Simulation summary

We ran r2SCAN+rVV10 on SrHfGe2O6 [F-43m] (on the lattice of SrHfPb2O6) (remark: doubtful) and found that its electron effective mass is 0.43 electron masses.
When Cr3 Si1 [Pm-3n] (+3% biaxial strain in the (001) plane) is calculated with WC, the density of states within about 0.2 eV of the Fermi level is 0.718 states/eV per atom.
When In2Al3P5 [R3m] (+0.75% biaxial strain in the (10-10) plane) is calculated with r²SCAN, the hole mass (harmonic mean over directions) is 0.348 m_e, the energy relative to the unstrained cell is 1.240 meV/atom and the mean in-plane stress, positive in tension is 1.179 GPa.
We ran WC on Ba2ScBiO6 [Fm-3m] and found that its formation energy is -2.52 eV per atom.
When tetragonal CHN [I4mm] (at 0.5 GPa) is calculated with HISS, the theoretical band gap is 8.95 eV.
We ran MACE-MPA-0 (machine-learned potential) on Ca1 Nb2 O8 Zr1 [I-4m2] and found that its formation energy is -2.95 eV per atom.
When IrCo4Al5 [P4/mmm] is calculated with PET-OMat-S (machine-learned potential) (remark: without LO-TO splitting), the highest zone-center phonon is 418 cm⁻¹.
When C1 Ge5 Si8 [R3m] (-1% biaxial strain in the (0001) plane) is calculated with MACE-MPA-0 (machine-learned potential), the energy relative to the unstrained cell is 2.245 meV/atom and the mean in-plane stress, positive in tension is -1.809 GPa.
We ran r²SCAN on Ba1 H1 Mg1 Sb1 [P4/nmm] and found that its elastic constant C13 is 23.83 GPa, its elastic constant C33 is 31.11 GPa, its elastic constant C44 is 29.77 GPa, its Poisson's ratio (Hill average) is 0.216, its longitudinal speed of sound in a polycrystal is 3.718 km/s and its transverse speed of sound in a polycrystal is 2.237 km/s.
We ran r²SCAN on Al3 Ni1 Y3 Zn2 [P-62m] (+1% uniaxial strain along [0001]) and found that its volume is 19.5 Å³ per atom.
When C1 Mg1 Mo1 Nb1 [P-3m1] is calculated with PBEsol, the density of states within about 0.2 eV of the Fermi level is 0.643 states/eV per atom, the shear modulus (Hill average) is 89.57 GPa, the Young's modulus (Hill average) is 220.0 GPa, the elastic constant C11 is 285.1 GPa, the elastic constant C12 is 83.14 GPa and the elastic constant C13 is 68.79 GPa.
When cubic SrTiO3 [Pm-3m] (+1.5% shear strain between [001] and [110]) is calculated with PBEsol, the hole mass (harmonic mean over directions) is 1.114 m_e, the median energy of the optical transitions is 5.467 eV, the energy relative to the unstrained cell is 0.955 meV/atom and the shear stress is 1.710 GPa.
When ordered CsK<sub>0.5</sub>Rb<sub>0.5</sub>Se<sub>3</sub> [Cm] is calculated with r²SCAN, the mean distance from the Se site to its first shell of neighbours is 2.380 Å.
When Sc4Si3GeO14 [R-3m] is calculated with B1WC, the onset of strong absorption (10 per μm) is 6.215 eV, the reflectance at 589 nm is 10.75 %, the refractive index at 589 nm is 1.975, the extinction coefficient at 589 nm is 0.000, the refractive index at 193 nm is 2.650 and the extinction coefficient at 193 nm is 0.228.
When Ag2 Er1 La1 Si2 [P-3m1] is calculated with PBEsol, the volume is 21.3 Å³ per atom.
We ran HSE06 on SiO2 [Cc] (+0.75% biaxial strain in the (001) plane) and found that its volume is 15.9 Å³ per atom. Experimentally, unstrained SiO2 (Cc) has a volume of 14.65 Å³/atom (diffraction).
When Cu3 Ir1 Ta4 [Pmmm] (+2.25% uniaxial strain along [010]) is calculated with r²SCAN, the volume is 15.1 Å³ per atom.
When Ca8Ir [Fm-3m] is calculated with SG4, the shear modulus (Hill average) is 9.12 GPa, the Young's modulus (Hill average) is 23.64 GPa, the elastic constant C11 is 26.80 GPa, the elastic constant C12 is 15.52 GPa, the elastic constant C44 is 12.59 GPa and the Poisson's ratio (Hill average) is 0.296.
When Co1 Fe2 Ni4 Pt1 [P4/mmm] is calculated with PBEsol, the magnetic moment is 1.28 μB per atom.
We ran LDA on Se4 Te1 Zr1 [C2/m] and found that its electron effective mass is 0.09 electron masses.
When Al1 H6 K2 Li1 [Fm-3m] is calculated with PBEsol, the electron effective mass is 0.48 electron masses.
When ordered Pb<sub>3</sub>HgTe<sub>0.5</sub>S<sub>0.5</sub>Se<sub>3</sub> [I4mm] is calculated with SevenNet-0 (machine-learned potential), the formation energy is -0.40 eV per atom.
When Pb2Zn2S3Te [Amm2] (at 2 GPa) is calculated with HSE06, the theoretical smallest direct gap is 1.671 eV.
When N2 V2 W1 Zr1 [I-4m2] is calculated with GAM, the theoretical band gap is 0.00 eV.
We ran PBEsol+DMFT on Cu2 F8 P1 Sr1 [P-1] and found that its largest lasting moment of a d shell in the paramagnet is 0.009 μB, its largest instantaneous moment of a d shell is 0.236 μB and its mass enhancement of the quasiparticles is 1.001.
When WNi7 [P-6m2] (-1.5% uniaxial strain along [1-100]) is calculated with PBEsol, the density of states within about 0.2 eV of the Fermi level is 0.981 states/eV per atom, the energy relative to the unstrained cell is 2.302 meV/atom and the uniaxial stress, positive in tension is -4.402 GPa.
When Ir1 Li4 O4 [I4/m] is calculated with HISS (remark: not the ground state), the lowest optical phonon at the zone centre (negative if imaginary) is 190.8 cm⁻¹.
When Ru4FeAl3 [P4/mmm] (-2.25% uniaxial strain along [001], other dimensions held) is calculated with MS-PBEl, the density of states within about 0.4 eV of the Fermi level is 0.555 states/eV per atom and the largest spin moment on one atom is 2.292 μB.
When Pd1 Pt1 S6 Sn2 [Cm] is calculated with r2SCAN+rVV10, the electron effective mass is 0.46 electron masses.
When B3 In1 N4 [Cm] is calculated with PBEsol, the volume is 8.6 Å³ per atom.
We ran PBEsol on ordered Mg<sub>0.2</sub>Cd<sub>0.4</sub>Zn<sub>0.4</sub>O [C222<sub>1</sub>] and found that its volume is 13.5 Å³ per atom.
When WHfS2Te2 [P-3m1] (on the lattice of WMoS2Te2) is calculated with BEEF-vdW, the density of states within about 0.4 eV of the Fermi level is 0.500 states/eV per atom.